DFT results

| crystal | space group | system | theory | remark | result | measured |
|---|---|---|---|---|---|---|
| ordered CuIn₀.₅Al₀.₅SeS | P1 | - | hybrid DFT (HSE06) | - | formation energy from the elements -0.75 eV per atom | - |
| Ba₂Ga | Pnma | - | vdW-DF3-opt2 | - | net spin moment 0.00 μB per atom | - |
| Ba₈Ti₃Nb₄O₂₄ | P-3m1 | - | hybrid DFT (HSE06) | - | formation energy from the elements -3.09 eV per atom | - |
| Bi₃ScO₆ | Ia-3 | - | hybrid DFT (HSE06) | - | calculated smallest valence-to-conduction band separation at the same k-point 3.29 eV | - |
| Ta₃B₂ | P4/mbm | pH: 7 | a Pourbaix diagram (r2SCAN, with tabulated energies of ions and oxides) | - | thermodynamic driving force for aqueous decomposition at pH 7 and a potential of 1.23 V 7.89 eV per atom; fraction of atoms, not counting oxygen and hydrogen, that pass into solution or the gas phase at pH 7 and a potential of 1.23 V 40 %; PBR based on oxygen-containing solid products (pH 7, 1.23 V) 2.0 | - |
| Dy₃S₂ | R-3m | - | DFT (r2SCAN) | 4f moments left out | net spin moment 0.22 μB per atom | - |
| NiAs-type ScTe | P63/mmc | (10-10) surface | DFT (r2SCAN) | - | ΔE_ads of undissociated NH₃ at the r²SCAN level -1.07 eV | - |
| samarium selenite (Sm₂(SeO₃)₃) | P-1 | - | hybrid DFT (HSE06) | 4f levels left out | calculated smallest valence-to-conduction band separation at the same k-point 5.32 eV; calculated band gap with SOC 5.26 eV | - |
| CsHg₂Bi(102) | Pnma | - | DFT (r2SCAN) | - | surface energy γ 0.22 J m-2 | - |
| tantalum arsenide (TaAs) | I4₁md | (105) facet | DFT (r2SCAN) | - | surface energy γ 2.08 J m-2 | - |
| Ta5Ru6Rh | Immm | - | DFT-PBEsol | - | mean atomic volume 15.2 A^3/atom | - |
| 3R-cuprous aluminate | - | - | DFT (r2SCAN) | - | mass density 5.15 g/cm3; formation energy ΔEcp relative to the most competing phases -28 meV per atom; cohesive energy 5.58 eV per atom | density = 5.06 g/cm³ (delafossite) |